Calculated properties

## SnSeTe, 2D slab
HSE results
calculated E_gap: 0.00 eV

## CaGa2 (P63/mmc), -1% biaxial strain in the (0001) plane
optB88-vdW results
electronic density of states near the Fermi level (within about 0.2 eV): 0.134 states/eV per atom

## Si2GeSn (P3m1, no. 156), uniaxially strained by +2.25% along [11-20]
LDA results
average volume per atom: 23.8 A^3/atom

## Ga4In2P5As (Cm, no. 8), uniaxially strained by -2.4% along [100]
GGA-PBEsol results
directionally averaged hole effective mass (harmonic mean): 0.205 m0
E_strain: 4.733 meV atom⁻¹
uniaxial stress (tension positive): -2.736 GPa

## α-quartz-type FePO4, -1.5% equibiaxial strain in (11-20)
GGA-PBEsol results
remark: not the ground state
average volume per atom: 13.9 A^3/atom
experimental value: unstrained FePO4 (P3121): volume 13.66 Å³/atom (293 K, diffraction)

## AlBNSb (Cm, no. 8), uniaxially strained by -0.75% along [010]
vdW-DF-cx results
electronic density of states near the Fermi level (within about 0.2 eV): 0.306 states/eV per atom

## PtS2 (P-3m1, no. 164), +1.6% equibiaxial strain in (0001)
PBE+D3(BJ) results
E_strain: 6.759 meV atom⁻¹
average in-plane stress (tensile positive): 3.895 GPa

## Cr3Dy4Si6 (R-3m, no. 166)
GGA-PBE results
cell length a: 6.738 Å
length of lattice vector c: 21.91 Å